Q: What does DFT (PBEsol) give for HgK in P-1, triclinic (under biaxial strain of -1.5% in the (001) plane)?
A: The longest K–neighbour distance in the first coordination sphere is 4.255 Å and the lattice strain Δd/d0 of the (001) planes is 1.350 %.

Task: estimate the PBEsol+D3(BJ) result for AlGa5N6 in P3m1, trigonal (under biaxial strain of -0.5% in the (0001) plane).
Answer: harmonic mean of the directional hole effective masses 0.509 m₀

Task: estimate the DFT (PBEsol) result for ZnSiO3 in R32.
Answer: minimum optical phonon frequency ω_min at the Γ point (imaginary modes negative) 87.18 cm-1, mean electronic dielectric constant ε∞ 3.901, direction-averaged n(0) 1.975 and linear birefringence (e-ray index minus o-ray index) -0.052
Experimentally, ZnSiO3 (amorphous) has a refractive index of 1.65 (at 589 nm).

Q: What does PET-OMat-S (machine-learned potential) give for corundum-type gallia (under biaxial strain of +1% in the (0001) plane)?
A: The atomic volume is 10.2 Å^3/atom.
In experiments on unstrained Ga2O3 (C2/m), the volume is 10.44 Å³/atom (273 K, diffraction).